First-principles data

* SnSeTe, nanosheet: DFT-r2SCAN (remark: without LO-TO splitting) highest zone-center phonon 219 cm-1
* Ga2ScInO6 [R3], -2% biaxial strain in the (0001) plane: PET-OMat-S (machine-learned potential) energy relative to the unstrained cell 10.56 meV/atom, mean in-plane stress, positive in tension -7.641 GPa
* HfZrS$_{4}$ [P-1]: r²SCAN+rVV10 (remark: doubtful: it includes the strain energy of another functional's geometry) formation energy -1.87 eV/atom
* AlWMo$_{2}$ [P2/m], +1.6% biaxial strain parallel to (100): DFT-r2SCAN density of states within about 0.2 eV of the Fermi level 0.629 states/eV per atom, mean Fermi velocity 4.387 10⁵ m/s, energy relative to the unstrained cell 10.64 meV/atom, mean in-plane stress, positive in tension 6.959 GPa
* Ga$_{4}$TeSe$_{2}$S [P3m1]: DFT (LDA) formation energy -0.50 eV/atom
* Cs2SnI6 [Fm-3m]: DFT (LDA) volume 39.9 Å³/atom [measured: volume = 43.67 Å³/atom (293 K, diffraction)]
* InAlS$_{3}$ [P6$_{3}$/mmc]: SevenNet-0 (machine-learned potential) (remark: without LO-TO splitting) highest zone-center phonon 388 cm-1
* ReO3-type WO$_{3}$: GW (G0W0 from PBE) calculated smallest direct gap 2.057 eV [measured: WO3 (P21/c): smallest direct gap = 3.5 eV (direct optical gap, photoelectrochemical)]
* Bi$_{2}$Sb$_{2}$Se$_{3}$Te$_{3}$ [R3m], under uniaxial strain of +2% in the [1-100] direction: SevenNet-l3i5+D3(BJ) (machine-learned potential) volume 29.7 Å³/atom
* Co$_{2}$PtRh [Cmmm]: DFT-PBEsol magnetic moment 1.24 μB/atom
* Sn$_{3}$Si$_{5}$Ge$_{8}$ [Pmm2]: DFT-r2SCAN (remark: doubtful: it includes the strain energy of another functional's geometry) formation energy 0.08 eV/atom
* CaMnPb$_{2}$ [I-4m2], +2% biaxial strain parallel to (001): DFT (LDA) magnetic moment 0.00 μB/atom